{"compound": "NiAu₂GeO₄", "space_group": "P2/m, monoclinic", "method": "r2SCAN+U", "volume [A^3/atom]": 11.9}
{"compound": "Rb₄Pd₃Br₁₀", "space_group": "I4/mmm, tetragonal", "method": "r2SCAN+rVV10", "volume [A^3/atom]": 29.7}
{"compound": "BaSnS3", "space_group": "C2/c", "method": "r2SCAN+rVV10", "volume [A^3/atom]": 25.6}
{"compound": "Mg₈In₃", "space_group": "P-1, triclinic", "method": "r²SCAN", "volume [A^3/atom]": 22.7}
{"compound": "RbMn(O₂)Cl₃", "space_group": "Pcca, orthorhombic", "method": "r2SCAN+U+rVV10", "volume [A^3/atom]": 23.1}
{"compound": "BaCo₂Ge₂", "space_group": "Fddd, orthorhombic", "method": "r²SCAN", "volume [A^3/atom]": 19.7}
{"compound": "Y₂Sc₄Ge₃O₂", "space_group": "I4/mmm, tetragonal", "method": "r²SCAN", "volume [A^3/atom]": 18.9}
{"compound": "Y₂CoRhB₂N₂", "space_group": "P-4m2, tetragonal", "method": "r²SCAN", "volume [A^3/atom]": 11.9}
{"compound": "Ba₃PdIn₂", "space_group": "C2/c, monoclinic", "method": "r²SCAN", "volume [A^3/atom]": 38.1}
{"compound": "V₅Fe₆Al", "space_group": "Immm, orthorhombic", "method": "r²SCAN", "volume [A^3/atom]": 12.5}
{"compound": "W3Mn8Al", "space_group": "P3m1", "method": "r²SCAN", "volume [A^3/atom]": 13.2}
{"compound": "CaSc₂I₆", "space_group": "P-1, triclinic", "method": "r2SCAN+rVV10", "volume [A^3/atom]": 35.8}
{"compound": "Na₃Ce₅Cl₁₈", "space_group": "P-6, hexagonal", "method": "r2SCAN+U", "volume [A^3/atom]": 24.9}
{"compound": "ZrZn2Ga3", "space_group": "Cmmm", "method": "r²SCAN", "volume [A^3/atom]": 16.2}
{"compound": "Ho₂Au₅F₂₁", "space_group": "P-1, triclinic", "measured": "volume = 15.14 Å³/atom (diffraction)", "method": "r²SCAN", "volume [A^3/atom]": 14.8}
{"compound": "KSrMoF6", "space_group": "P-31c", "method": "r2SCAN+U", "volume [A^3/atom]": 18.0}
{"compound": "Rb₂LiBP₂", "space_group": "C2/m, monoclinic", "method": "r2SCAN+rVV10", "volume [A^3/atom]": 26.3}
{"compound": "LaPaV₂O₈", "space_group": "I-4, tetragonal", "method": "r²SCAN", "volume [A^3/atom]": 12.8}
{"compound": "C₁₂H₁₆N₂O₅", "space_group": "P-1, triclinic", "method": "r2SCAN+rVV10", "volume [A^3/atom]": 8.5}
{"compound": "TiPt2Au", "space_group": "Pmmn", "method": "r²SCAN", "volume [A^3/atom]": 15.6}
{"compound": "V2Cr2Al", "space_group": "C2/m", "method": "r²SCAN", "volume [A^3/atom]": 13.8}
{"compound": "ScCoAl", "space_group": "P-62m", "method": "r²SCAN", "volume [A^3/atom]": 15.6}
{"compound": "SrAl₂B₂₈", "space_group": "P1, triclinic", "method": "r²SCAN", "volume [A^3/atom]": 8.1}
{"compound": "Mg₄PdCu₂", "space_group": "R-3m, rhombohedral", "method": "r²SCAN", "volume [A^3/atom]": 17.2}
{"compound": "LiP", "space_group": "P212121", "measured": "LiP (P21/c): volume = 15.58 Å³/atom (diffraction)", "method": "r²SCAN", "volume [A^3/atom]": 16.0}
{"compound": "CmCd₃P₃", "space_group": "P6₃/mmc, hexagonal", "method": "r²SCAN", "volume [A^3/atom]": 23.6}
{"compound": "LaAuIn₄", "space_group": "Cmcm, orthorhombic", "method": "r²SCAN", "volume [A^3/atom]": 25.1}
{"compound": "Mg₂CuAg", "space_group": "P4/mmm, tetragonal", "method": "r²SCAN", "volume [A^3/atom]": 16.6}
{"compound": "K3NaTc2O8", "space_group": "C2/m", "method": "r²SCAN", "volume [A^3/atom]": 16.7}
{"compound": "C₇H₁₂O₁₀PbS", "space_group": "P-1, triclinic", "method": "r2SCAN+rVV10", "volume [A^3/atom]": 9.5}
{"compound": "V₄RuIr₃", "space_group": "Pmc2₁, orthorhombic", "method": "r²SCAN", "volume [A^3/atom]": 13.6}
{"compound": "PbAcCuS3", "space_group": "P21/m", "method": "r2SCAN+rVV10", "volume [A^3/atom]": 25.0}